Calculated properties

Formula, Symmetry, experimental value, Theory, Remark, Cell volume per atom [Å³ per atom]
α-MnAs, P63/mmc, MnAs (Pnma): volume 16.73 Å³/atom (diffraction), optB86b-vdW, -, 15.4
A15 Mo₃Al, -, -, r2SCAN+D4, -, 15.0
LiOH, P4/nmm, volume 9.08 Å³/atom (diffraction), PBE0, -, 9.4
Nb₅Ge₃, No. 140, -, AM05, -, 16.2
fluorite-type LuH₂, -, volume 10.62 Å³/atom (diffraction), r2SCAN+D4, -, 10.2
Sr₂(VO)₃(SeO₃)₅, No. 62, "volume 14.57 Å³/atom (293 K, diffraction)", r2SCAN+rVV10, -, 14.1
Ba2TbNbO6, I4/m, volume 15.19 Å³/atom (diffraction), r2SCANh, -, 15.1
cotunnite-type PbBr₂, No. 62, volume 30.32 Å³/atom (diffraction), optB86b-vdW, -, 30.4
skutterudite LaRu₄Sb₁₂, -, -, SCAN, -, 23.5
Rb₃Nb₂AsSe₁₁, No. 9, volume 29.12 Å³/atom (diffraction), vdW-DF-cx, -, 28.6
rhombohedral Bi₂Te₃, No. 166, volume 33.87 Å³/atom (diffraction), "PET-OMATPES (a learned potential that was trained on r2SCAN), at its own relaxed structure and not DFT's", -, 36.4
Bi12GeO20, I23, volume 15.82 Å³/atom (diffraction), optB88-vdW, -, 16.2
ZrS₃, No. 11, -, HSE06+D3, -, 19.8
SrBi2O6, P-31m, volume 15.77 Å³/atom (diffraction), AM05, -, 16.2
Cu₃CdTi₄O₁₂, No. 204, volume 10.09 Å³/atom (diffraction), B3LYP, -, 10.3
Na₂ZnGe₂S₆, No. 9, "volume 22.68 Å³/atom (293 K, diffraction)", LAK, -, 23.7
Sr₃Cu₂Sc₂O₅S₂, No. 139, volume 15.42 Å³/atom (diffraction), MS2, -, 15.2
rock-salt EuO, -, volume 17.01 Å³/atom (diffraction), LAK, -, 16.8
Tl₂Te₃, No. 9, volume 32.91 Å³/atom (diffraction), B3LYP, it relaxed far from the starting structure, 45.0
V₅Ge₃, No. 140, V5Ge3 (P63/mcm): volume 14.23 Å³/atom (diffraction), DFT (PBEsol), -, 13.4
C14 ScMn₂, No. 194, -, DFT (r2SCAN), -, 16.7
Zn2In2S5, R3m, volume 22.00 Å³/atom (diffraction), r2SCAN+rVV10, -, 21.8
2MC-Sb₅O₇I, -, volume 19.20 Å³/atom (diffraction), SCAN, -, 19.7
La₄Cu₆MnS₁₀, No. 2, volume 19.36 Å³/atom (diffraction), rVV10, -, 19.9